Calculated properties

When Ni$_{6}$SiS$_{2}$ (I-4m2, tetragonal) is calculated with r2SCAN meta-GGA, the bulk modulus is 170 GPa.

We ran r2SCAN meta-GGA on V2Fe3Pt3 (Pmmm) and found that its elongation of the equilibrium shape is 1.006, its flatness of the equilibrium shape is 1.03, its mean surface energy of the equilibrium shape is 2.14 J/m², its formation energy of a 5 nm particle is -0.187 eV per atom and its sphericity of the equilibrium shape is 0.93.

We ran RPBE against the same mixture relaxed again on ScCu$_{2}$O$_{4}$ (C2/c, monoclinic) (compare: mixture) and found that its energy in RPBE above the mixture of its competing phases is 62 meV per atom.

We ran DFT (PBEsol) on Ni$_{8}$LaSrB$_{2}$ (P6/mmm, hexagonal) and found that its density is 7.92 g/cm³, its energy above competing phases is -6 meV/atom and its states at Fermi level is 0.33 per eV per atom.

When Ge3Sb2O9 (P63/m) is calculated with HSE06 hybrid DFT, the calculated least direct gap is 4.81 eV.

We ran DFT (PBEsol) on the (11-20) facet of Ti$_{5}$Si$_{3}$C (P6$_{3}$/mcm, hexagonal) and found that its surface energy is 2.4 J/m².

We ran r2SCAN+U on NbCuO$_{3}$ (C2/m, monoclinic) and found that its bulk modulus is 54 GPa.

We ran r2SCAN+U on wolframite-type WMgO$_{4}$ (P2/c, monoclinic) (remark: without LO-TO splitting) and found that its top optical phonon is 920 cm⁻¹. Measurements on WMgO4 (P2/c) find a highest zone-centre phonon of 916.8 cm⁻¹ (wolframite, single crystal, Raman scattering).

We ran r2SCAN+U on CrBaP$_{2}$O$_{7}$ (P-1, triclinic) and found that its volume is 13 Å³ per atom. Experimentally, it has a volume of 13.11 Å³/atom (diffraction).

When the (102) surface of LaSnO (P4/nmm) is calculated with r2SCAN meta-GGA, the adsorption energy of whole NH3 in r2SCAN is -0.86 eV.

When the (111) facet of Au$_{2}$Cu$_{3}$ (P4/m, tetragonal) is calculated with r2SCAN meta-GGA, the surface energy is 1.3 J/m². Experimentally, Cu0.6Au0.4 (alloy) has a mean surface energy of 0.93 J/m² (1123 K).

We ran r2SCAN meta-GGA on S$_{\mathrm{i}}$ in GaTi$_{3}$C (Cmcm, orthorhombic) (remark: with one C atom pushed out of its site, with the framework broken) and found that its binding energy of one added S atom is -0.50 eV.

We ran r2SCAN meta-GGA on CoFeSi (P-3m1, trigonal) and found that its energy of formation is -0.3 eV per atom.

We ran r2SCAN meta-GGA on BeZnGe2As4 (I-42m) and found that its bulk modulus is 74 GPa.

We ran r2SCAN meta-GGA on IrMnO$_{4}$ (I4$_{1}$md, tetragonal) (remark: the crystal is unstable) and found that its energy to give off O2 is 2.74 eV per molecule.

We ran r2SCAN+D4 on 3R-Nb$_{2}$CS$_{2}$ and found that its density is 5.40 g/cm³, its energy above competing phases is 38 meV/atom and its states at Fermi level is 0.31 per eV per atom.

When Ag$_{4}$K$_{2}$S$_{3}$ (C2/m, monoclinic) is calculated with r2SCAN+rVV10, the volume is 22 Å³ per atom. In experiments on Ag4K2S3 (C2/m), the volume is 22.82 Å³/atom (diffraction).

We ran r2SCAN meta-GGA on Mg2Ir (I4/mmm) and found that its density is 8.07 g/cm³, its energy above competing phases is 16 meV/atom, its cohesive energy is 3.87 eV/atom and its states at Fermi level is 0.29 per eV per atom.

We ran G₀W₀@r2SCAN, before the exciton on monoclinic wolframite NbScO$_{4}$ and found that its calculated band gap by G0W0, before the exciton is 5.48 eV.

We ran r2SCAN meta-GGA on Al$_{3}$Hf$_{2}$ (Fdd2, orthorhombic) and found that its density is 8.10 g/cm³, its energy above competing phases is 20 meV/atom, its cohesive energy is 5.18 eV/atom and its states at Fermi level is 0.45 per eV per atom. As measured, Al3Hf2 (Fdd2) has a density of 8.036 g/cm³ (X-ray).

When CdAlSbTe (R3m) is calculated with DD-RSH-CAM with spin-orbit coupling, the calculated band gap is 1.7 eV.

We ran r2SCAN meta-GGA on γ-brass Cd$_{8}$Ag$_{5}$ and found that its density is 9.51 g/cm³, its energy above competing phases is -6 meV/atom, its cohesive energy is 1.83 eV/atom and its states at Fermi level is 0.14 per eV per atom.

When Sn$_{7}$Ti$_{8}$NiF$_{48}$ (Fm-3m, cubic) is calculated with PBE0 (remark: the magnetic order is undecided), the net moment is 0.0 μB per atom.

We ran the study of a defect (r2SCAN+rVV10, along one configuration coordinate) on Ge on S's site in HgCd2S3 (Cc) and found that its defect's Huang-Rhys factor is 64.6.